Within r2SCAN+U, Ni2CoMnO6 (R3) is found to have a ρ of 5.82 g cm⁻³ and an energy relative to competing phases of 38 meV atom⁻¹.

Li3BiS3 (Pmn21) was studied in r2SCAN+rVV10, where its ρ equals 3.92 g cm⁻³, its energy relative to competing phases equals 43 meV atom⁻¹ and its E_coh per atom equals 3.48 eV/atom.

LuNi2In (Fm-3m) was studied in a learned potential, quasi-harmonic to first order, on a structure that the potential relaxed and DFT didn't, where its direction-averaged linear CTE at 300 K (MLIP) equals 13.6 ppm/K, its mean linear thermal expansion coefficient from 300 to 1000 K predicted by a machine-learning potential equals 14.0 ppm/K, its Grüneisen parameter γ at 300 K (MLIP) equals 1.92, its MLIP-predicted isochoric thermal pressure coefficient at 300 K equals 4.76 MPa/K, its axial thermal expansivity along a at T = 300 K using a machine-learned force field equals 13.6 ppm/K and its coefficient of thermal expansion in the b direction at 300 K calculated with a machine learning interatomic potential equals 13.6 ppm/K.

orthorhombic NbPSe (Immm) was studied in r2SCAN+rVV10, where its volume equals 17.4 Å^3/atom. Measurements on it find a volume of 17.15 Å³/atom (diffraction).

Within r²SCAN, monoclinic calcium monofluorophosphate (CaPO3F) (C2/m) is found to have an electronic dielectric constant of 2.47, a lowest zone-center optical phonon frequency of 40 cm⁻¹ and a maximum phonon frequency ω_max at Γ (with NAC) of 1237 cm⁻¹.

Within r2SCAN+rVV10, Th2N2Te (I4/mmm) is found to have a net magnetic moment μ of 0.00 μ_B/atom.

Within r2SCAN+rVV10, NASICON-type caesium zirconium phosphate is found to have a volume of 14.8 Å^3/atom. In experiments on it, the volume is 14.69 Å³/atom (diffraction).

trigonal CaMn2Bi2 intermetallic (P-3m1) was studied in HSE, where its computed band gap E_g equals 0.90 eV.

orthorhombic BiI2Br (Pnma) was studied in r2SCAN+D3, averaged at 300 K, where its average hole effective mass equals 1.77 mₑ.

monoclinic Na2(H2O2)2(O2) (C2/m) was studied in HSE, where its net magnetic moment μ equals 0.00 μ_B/atom.

Within r²SCAN, orthorhombic ordered Cs0.5Rb0.5O (Pmmn) is found to have a static relative permittivity of 6.6.

Within a learned potential, at 300 K with vibrations, on a structure that the potential relaxed and DFT didn't, orthorhombic potassium sodium telluride KNaTe (Pnma) is found to have a volume at 300 K from a machine-learned potential including vibrational effects of 33.83 Å^3/atom. Measurements on it find a volume of 33.78 Å³/atom (diffraction).

Within HSE, tetragonal BaSr2GaS4Cl (I4/mcm) is found to have a computed minimum direct energy gap of 4.11 eV.

Within GGA-PBEsol, SrSmO(BO3) (Amm2) is found to have a volume of 13.8 Å^3/atom.

Within r²SCAN, RaBa3Nb4O14 (P21) is found to have a net magnetic moment μ of 0.00 μ_B/atom.

TeSeO4 (P1) was studied in a learned potential, harmonic, on a structure that the potential relaxed and DFT didn't, where its MLIP-predicted lowest ω_opt(Γ) (< 0 if imaginary) equals 43 cm⁻¹, its MLIP highest zone-center phonon frequency without the non-analytical correction equals 950 cm⁻¹, its lowest phonon frequency at cell-doubling wavevectors from a machine-learning potential (negative if imaginary) equals -610 cm⁻¹, its imaginary soft-mode frequency from an ML potential (most negative value, 0 if none) equals -610 cm⁻¹ and its highest phonon wavenumber calculated with a machine-learning force field equals 1082 cm⁻¹.